Computed values

When HfZrVN3 (space group Imm2) is calculated with TPSS, the theoretical band gap E_g is 0.00 eV.

We ran PBEsol on diiron silicide (space group P6_3/mmc) (remark: doubtful: the average over energy may be far from the value at the Fermi level itself, and can even change the other way) and found that its D(E) averaged from about 0.2 eV below to about 0.2 eV above E_F is 0.987 states/eV per atom and its near-E_F spin polarization is -38.25 %.

We ran PBEsol on Pd3PtGe2Ga2 (space group Pm) and found that its mean distance d_avg of the 8 nearest atoms from the Ga site is 2.641 Å.

We ran PET-OMat-S (machine-learned potential) on 3C-aluminum nitride and found that its energy difference ΔE with respect to the P63/mmc phase is -93.15 meV/atom.

We ran PET-OMat-S+D3(BJ) (machine-learned potential) on InGaAs2 (space group P3m1) (-0.75% equibiaxial strain in (11-20)) and found that its energy difference ΔE with respect to the unstrained lattice is 0.925 meV/atom and its mean biaxial stress (tension positive) is -0.805 GPa.

We ran PBEsol on HgCd7S6Te2 (space group P3m1) (+1% equibiaxial strain in (0001)) and found that its out-of-plane strain ε_⊥ for the (0001) orientation is -0.871 %.

In experiments on MgSiO3 (enstatite, Pbca), the band gap is 8.8 eV (300 K, normal-incidence specular reflectance). We ran HSE06 on magnesium metasilicate (space group Imm2) and found that its theoretical band gap E_g is 6.61 eV.

Measurements on GaAlO3 (alloy, R-3c) find a band gap of 6.45 eV (film, XPS energy-loss onset). When GaAlO3 (space group Cm) (+4.5% uniaxial strain along [100], other dimensions held) is calculated with PBE0@PBE, the theoretical band gap E_g is 5.15 eV.

When In2BP3 (space group P3m1) is calculated with MACE-MPA-0 (machine-learned potential), the frequency of the lowest Γ-point optical mode (negative values denote imaginary frequencies) is 48.72 cm-1.

When Cu2Al2Se3Te (space group C2) (+0.8% uniaxial strain along [100]) is calculated with PBE, the maximum distance from Al to its first-shell neighbors is 2.626 Å and the average strain perpendicular to the loading direction is -0.267 %.

We ran PET-OMat-S (machine-learned potential) on NbCrCSi (space group R3m) (at 6 GPa) and found that its V/N is 12.3 Å³ per atom.

As measured, Ag (Fm-3m) has a C44 of 46.12 GPa (single crystal, 293 K, adiabatic), a Poisson's ratio of 0.367 (fcc), a longitudinal speed of sound of 3.6 km/s (isotropic), a transverse speed of sound of 1690 m/s (fcc) and a Debye temperature of 215 K (fcc, 298 K). When fcc silver is calculated with PBEsol, the elastic constant C44 is 53.59 GPa, the polycrystalline Poisson's ratio ν (Hill average) is 0.365, the longitudinal wave velocity of the polycrystalline aggregate is 3.920 km/s, the aggregate shear-wave velocity V_S is 1.807 km/s and the Θ_D (elastic) is 237.4 K.

When PdNiSi2 (space group Pmn21) is calculated with PET-OMat-S (machine-learned potential), the V/N is 13.6 Å³ per atom.

When Ba2TiCrO6 (space group P3m1) is calculated with PBE+U, the E_form is -3.05 eV/atom.

When BVO4 (space group I-4) (uniaxial strain ∥ [110]: -0.8%) is calculated with vdW-DF (remark: doubtful), the conduction-band effective mass is 2.96 m0.

When Sr2NbTiO6 (space group P4/mmm) is calculated with MACE-MPA-0 (machine-learned potential), the E_form is -3.12 eV/atom.